DFT results

* rhombohedral indium gallium zinc oxide (InGaZnO4) (space group R3m, rhombohedral), +1.2% equibiaxial strain in (0001): DFT-PBEsol lattice constant a 3.357 Å, lattice constant c 25.50 Å, density 6.283 g/cm³, mean distance to the nearest neighbour 1.990 Å, shortest distance from O to its first shell of neighbours 1.939 Å, longest distance from O to its first shell of neighbours 2.208 Å [experiment: InGaZnO4 (amorphous): density 5.9 g/cm³ (film, X-ray reflectivity)]
* tin selenide (SnSe2), two-dimensional structure: DFT-PBE lattice constant a 3.869 Å, mean distance to the nearest neighbour 2.746 Å, height between the outermost atoms 3.192 Å, shortest distance from Sn to its first shell of neighbours 2.746 Å, longest distance from Sn to its first shell of neighbours 2.746 Å
* monoclinic hafnium ruthenium titanium oxide (HfRu2TiO8) (space group Pm, monoclinic), at 8 gigapascals: DFT-r2SCAN lattice constant a 4.602 Å, lattice constant b 3.086 Å, lattice constant c 8.982 Å, density 7.246 g/cm³, mean distance to the nearest neighbour 1.941 Å, mean distance from the Ru site to its 6 nearest neighbours 1.957 Å
* CuPt-ordered Ga2PAs: DFT-PBEsol lattice constant a 3.922 Å, lattice constant c 19.22 Å, density 4.773 g/cm³, mean distance to the nearest neighbour 2.379 Å
* rhombohedral lanthanum yttrium nitride (LaY4N5) (space group R-3m, rhombohedral), +2% equibiaxial strain in (0001): DFT-PBE lattice constant a 3.590 Å, lattice constant c 42.89 Å, density 5.874 g/cm³, mean distance to the nearest neighbour 2.508 Å, shortest distance from La to its first shell of neighbours 2.603 Å, longest distance from La to its first shell of neighbours 2.603 Å
* trigonal Sc3YIn2Ga3N9 (space group P31m, trigonal), -3% [1-100] uniaxial strain: DFT-PBEsol lattice constant a 5.403 Å, lattice constant c 7.751 Å, density 6.540 g/cm³, mean distance to the nearest neighbour 2.146 Å, shortest distance from Ga to its first shell of neighbours 2.042 Å, longest distance from Ga to its first shell of neighbours 2.411 Å
* rhombohedral SbAs (space group R3m, rhombohedral): DFT-r2SCAN lattice constant a 4.068 Å, lattice constant c 11.08 Å, density 6.168 g/cm³, mean distance to the nearest neighbour 2.729 Å, shortest distance from As to its first shell of neighbours 2.729 Å, longest distance from As to its first shell of neighbours 2.729 Å [experiment: a = 4.066, c = 10.889 Å (single crystal, 295 K, single-crystal X-ray diffraction); SbAs (allemontite, R-3m): density 6.277 g/cm³ (X-ray cell)]
* cubic strontium niobium oxide (SrNbO3) (space group Pm-3m, cubic), at 20 gigapascals: DFT-r2SCAN lattice constant a 3.922 Å, density 6.289 g/cm³, mean distance to the nearest neighbour 2.124 Å [experiment: SrNbO3 (cubic perovskite, Pm-3m) at ambient pressure: a = 4.023 Å]
* rhombohedral indium gallium copper oxide (InGaCuO4) (space group R3m, rhombohedral): DFT-PBEsol lattice constant a 3.382 Å, lattice constant c 24.56 Å, density 6.392 g/cm³, mean distance to the nearest neighbour 1.972 Å, shortest distance from In to its first shell of neighbours 2.176 Å, longest distance from In to its first shell of neighbours 2.244 Å
* Ni3B (space group Pnma), -1.2% uniaxial strain along [010]: DFT-r2SCAN lattice constant a 5.180 Å, lattice constant b 6.478 Å, lattice constant c 4.352 Å, density 8.500 g/cm³, mean distance to the nearest neighbour 2.012 Å, shortest distance from B to its first shell of neighbours 2.011 Å [experiment: Ni3B (Pnma): a = 5.227, b = 6.613, c = 4.39 Å (powder XRD, on the paper's own axes); unstrained Ni3B (Pnma): density 8.19 g/cm³ (X-ray)]
* TiSiO4 (space group Cmmm), -1% biaxial strain in the (001) plane: DFT-PBE lattice constant a 6.231 Å, lattice constant b 6.296 Å, lattice constant c 2.819 Å, density 4.202 g/cm³, mean distance to the nearest neighbour 1.831 Å, shortest distance from Ti to its first shell of neighbours 1.924 Å
* orthorhombic neodymium manganese tin germanide (Nd2Mn3Sn2Ge3) (space group Ibam, orthorhombic): DFT-PBE lattice constant a 10.35 Å, lattice constant b 12.73 Å, lattice constant c 6.098 Å